Simulation summary

* Cd2 Hg3 S3 Te3 Zn1 (space group Cm), +1% (001) biaxial strain: LDA strain energy Es 1.632 meV/atom, ⟨σ∥⟩ (tension positive) 0.931 GPa
* ordered Sc0.625Al0.375N (space group Pm), -1.6% (001) biaxial strain: PET-OMat-S (machine-learned potential) average volume per atom 10.1 Å³/atom
* ordered Sn0.4Si0.6C (space group Cm), +1.2% uniaxial strain parallel to [010]: PBE strain energy Es 1.745 meV/atom, stress along the uniaxial loading direction (positive for tension) 3.819 GPa
* La2 O2 Te1 (space group I4/mmm): HSE06 calculated Eg^dir 3.123 eV
* F2 Na5 P1 (space group P4/mmm), at 12 GPa: PBE+D3(BJ) cell parameter a 4.217 Å, lattice constant c 6.614 Å, theoretical density 2.596 g/cm^3, average nearest-neighbor distance 2.212 Å
* NaCrSe2 (space group C2/m), at 2 GPa: HSE06 (remark: not the ground state) maximum local spin moment 3.151 μ_B [lab value: NaCrSe2 (R-3m) at ambient pressure: ordered moment = 2.36 μB (for Cr, powder neutron diffraction)]
* HgZnS2 (space group P63mc): MACE-MPA-0+D3(BJ) (machine-learned potential) average volume per atom 22.6 Å³/atom
* Ir1 Ni1 Pt2 Si4 (space group Pm): PET-OMat-S (machine-learned potential) lowest optical phonon frequency at Γ (imaginary shown as negative) 63.90 1/cm
* Ce1 Cu9 Mg2 (space group P6_3/mmc): LDA cell parameter a 4.910 Å, lattice constant c 15.77 Å, theoretical density 7.674 g/cm^3, average nearest-neighbor distance 2.517 Å [lab value: a = 5.05, c = 16.29 Å (hexagonal, ordered CeNi3-derived, 300 K, powder x-ray diffraction)]
* vacancy-ordered double perovskite Cs2PtI6, +1.6% (111) biaxial strain: r²SCAN+rVV10 strain energy Es 1.732 meV/atom, ⟨σ∥⟩ (tension positive) 0.434 GPa
* Hf1 Se4 Sn1 (space group C2/m), +3.6% (100) biaxial strain: PET-OMat-S+D3(BJ) (machine-learned potential) strain energy Es 21.95 meV/atom, ⟨σ∥⟩ (tension positive) 3.620 GPa
* SiGeN2O (space group P21), +2% biaxial strain in the (100) plane, other dimensions held: HSE06@PBE calculated VBM–CBM gap 5.01 eV